{"formula": "AlN", "sg": "F-43m", "xc": "PBE", "longitudinal wave velocity of the polycrystalline aggregate [km/s]": 10.54, "transverse sound velocity vt of the polycrystalline aggregate [km/s]": 6.145, "Debye temperature derived from elastic moduli [K]": 922.3, "measured": "AlN (P63mc): transverse speed of sound 6.396 km/s (single crystal, average of measured single-crystal elastic constants), Debye temperature 1150 K (298 K); AlN (wurtzite, P63mc): longitudinal speed of sound 10127 m/s"}
{"formula": "CoCuAl", "sg": "F-43m", "xc": "PET-OMat-S (machine-learned potential)", "longitudinal wave velocity of the polycrystalline aggregate [km/s]": 4.611, "transverse sound velocity vt of the polycrystalline aggregate [km/s]": 0.796, "Debye temperature derived from elastic moduli [K]": 112.3}
{"formula": "cubic BAs", "sg": "F-43m", "xc": "GFN1-xTB (tight binding)", "longitudinal wave velocity of the polycrystalline aggregate [km/s]": 7.778, "transverse sound velocity vt of the polycrystalline aggregate [km/s]": 4.862, "Debye temperature derived from elastic moduli [K]": 677.2, "measured": "Debye temperature 800 K (zincblende)"}
{"formula": "Li4Mg4AsP3", "sg": "P-43m", "xc": "PBEsol", "longitudinal wave velocity of the polycrystalline aggregate [km/s]": 7.015, "transverse sound velocity vt of the polycrystalline aggregate [km/s]": 4.324, "Debye temperature derived from elastic moduli [K]": 540.6}